Crystal  Symmetry  System  measured  Method  Remark  Result
tetragonal As2 Fe1 U1  P4/nmm  +1% [100] uniaxial strain  -  DFT (r2SCAN)  -  density of states N(E) averaged over approximately E_F ± 0.2 eV 0.980 states/eV per atom; spin polarization near the Fermi level 2.99 %; largest atomic spin magnetic moment 1.588 μB
hexagonal C2 Ga1 Ge1 Mo4  P-6m2  -  -  revTPSS  -  density of states N(E) averaged over approximately E_F ± 0.2 eV 0.530 states/eV per atom
trigonal Cu2 Li1 P2 Yb1  P-3m1  -  -  r2SCAN+rVV10  -  density of states N(E) averaged over approximately E_F ± 0.2 eV 0.960 states/eV per atom
tetragonal Cr1 Cu1 V2  P4/mmm  -  -  HISS  -  density of states N(E) averaged over approximately E_F ± 0.2 eV 0.576 states/eV per atom; ⟨v_F⟩ 3.909 10⁵ m/s; G_VRH 73.91 GPa; Hill Young's modulus E_H 200.0 GPa; C11 342.1 GPa; C12 161.2 GPa
rhombohedral Pd2 S3  R-3m  at a pressure of 4.5 GPa  -  r2SCAN+D3(BJ)  -  density of states N(E) averaged over approximately E_F ± 0.2 eV 0.271 states/eV per atom
cubic Ni2 Ta1  Fd-3m  -  -  DFT (r2SCAN)  -  density of states N(E) averaged over approximately E_F ± 0.2 eV 1.387 states/eV per atom; G_VRH 107.3 GPa; Hill Young's modulus E_H 281.2 GPa; C11 356.9 GPa; C12 191.0 GPa; C44 127.5 GPa
Ag  -  -  shear modulus = 27 GPa (isotropic), Young's modulus = 76 GPa (fcc, annealed), C11 = 124 GPa (single crystal, 300 K), C12 = 93 GPa (single crystal, 300 K)  DFT (PBEsol)  -  density of states N(E) averaged over approximately E_F ± 0.2 eV 0.262 states/eV per atom; ⟨v_F⟩ 14.21 10⁵ m/s; G_VRH 34.89 GPa; Hill Young's modulus E_H 95.31 GPa; C11 143.2 GPa; C12 106.2 GPa
orthorhombic B1 Ir1  Cmcm  (010)-plane biaxial strain: +3%  -  HSEsol  -  density of states N(E) averaged over approximately E_F ± 0.2 eV 0.067 states/eV per atom; strain-induced change in total energy 37.49 meV per atom; average in-plane stress (σ_xx + σ_yy)/2 (tensile > 0) 17.61 GPa
tetragonal Ag1 Bi1 Cu1  I4/mmm  -2.4% [100] uniaxial strain  -  TPSS  -  density of states N(E) averaged over approximately E_F ± 0.2 eV 0.415 states/eV per atom
tetragonal Al2 Ni1 Ru1  P4/mmm  -  -  hybrid DFT (HSE06)  -  density of states N(E) averaged over approximately E_F ± 0.2 eV 0.133 states/eV per atom
tetragonal Mn1 Nd2 Re1 Sn2  P-4m2  at a pressure of 4.5 GPa  -  MVS  doubtful  density of states N(E) averaged over approximately E_F ± 0.2 eV 0.747 states/eV per atom; spin polarization near the Fermi level 17.10 %; largest atomic spin magnetic moment 3.766 μB
cubic Al1 Pt7  Fm-3m  at a pressure of 6 GPa  -  DFT (PBEsol)  doubtful  density of states N(E) averaged over approximately E_F ± 0.2 eV 1.031 states/eV per atom
Rb2WClI2Br3  Fmm2  +1% uniaxial strain along [100]  -  vdW-DF3-opt1  -  density of states N(E) averaged over approximately E_F ± 0.2 eV 1.207 states/eV per atom
ZrV2N  Cmmm  at 10 GPa  -  DFT (r2SCAN)  -  density of states N(E) averaged over approximately E_F ± 0.2 eV 0.868 states/eV per atom; ⟨v_F⟩ 2.279 10⁵ m/s
cubic Ni3 Pb1  Pm-3m  -  -  DFT (r2SCAN)  -  density of states N(E) averaged over approximately E_F ± 0.2 eV 0.679 states/eV per atom; ⟨v_F⟩ 1.375 10⁵ m/s
rhombohedral As1 P1 Sc2  R-3m  -  -  rev-vdW-DF2  -  density of states N(E) averaged over approximately E_F ± 0.2 eV 0.135 states/eV per atom
La2Co2Pb  R-3m  -  -  MS1  -  density of states N(E) averaged over approximately E_F ± 0.2 eV 0.901 states/eV per atom
tetragonal Ir1 Pb4 Rh1  P4/mmm  -  -  BLYP  -  density of states N(E) averaged over approximately E_F ± 0.2 eV 0.554 states/eV per atom
BaMgAuSi2  I-4m2  -  -  DFT (LDA)  -  density of states N(E) averaged over approximately E_F ± 0.2 eV 0.288 states/eV per atom
tetragonal Ba1 Mg2 Ni3  P4/mmm  -  -  DFT (r2SCAN)  -  density of states N(E) averaged over approximately E_F ± 0.2 eV 0.773 states/eV per atom
hexagonal Cu6 Pb1 Pt1  P-6m2  -  -  DFT (PBEsol)  doubtful: the k-mesh, or the interpolation on it, may be too coarse  density of states N(E) averaged over approximately E_F ± 0.2 eV 0.254 states/eV per atom
rhombohedral Ag1 Al1 Ba2  R3m  -  -  HISS  -  density of states N(E) averaged over approximately E_F ± 0.2 eV 0.556 states/eV per atom; ⟨v_F⟩ 3.501 10⁵ m/s
rhombohedral Ag1 Mg4 Pd2 Rh1  R-3m  -  -  vdW-DF3-opt1  -  density of states N(E) averaged over approximately E_F ± 0.2 eV 0.416 states/eV per atom
trigonal Cr1 Mo2 N5 W2  P3m1  -  -  LDA (VWN)  -  density of states N(E) averaged over approximately E_F ± 0.2 eV 0.642 states/eV per atom
Zr2WRu3Si3  Amm2  -  -  DFT (PBEsol)  -  density of states N(E) averaged over approximately E_F ± 0.2 eV 0.567 states/eV per atom
Ir3Ni2Cu  P3m1  -  -  vdW-DF  -  density of states N(E) averaged over approximately E_F ± 0.2 eV 1.380 states/eV per atom
Ti3AuIn2  P4/mmm  +3% biaxial strain in the (001) plane  -  WC  -  density of states N(E) averaged over approximately E_F ± 0.2 eV 0.958 states/eV per atom
monoclinic In1 Nb1 S3  P2_1/m  -  -  r2SCAN-L  -  density of states N(E) averaged over approximately E_F ± 0.2 eV 0.209 states/eV per atom
tetragonal Cr7 Ir1  P4/mmm  at the lattice parameters of Co7Ir  -  MGGAC  -  density of states N(E) averaged over approximately E_F ± 0.2 eV 1.124 states/eV per atom
Sc4Ag2TlAl  R-3m  -  -  DFT (PBEsol)  -  density of states N(E) averaged over approximately E_F ± 0.2 eV 0.829 states/eV per atom
tetragonal Nb1 Sn4 Ta1  I422  (110)-plane biaxial strain: +1.5%  -  DFT (PBEsol)  -  density of states N(E) averaged over approximately E_F ± 0.2 eV 0.609 states/eV per atom; strain-induced change in total energy 7.031 meV per atom; average in-plane stress (σ_xx + σ_yy)/2 (tensile > 0) 3.309 GPa
tetragonal Ta5 Ti3  P4/mmm  -  -  DFT (r2SCAN)  -  density of states N(E) averaged over approximately E_F ± 0.2 eV 1.807 states/eV per atom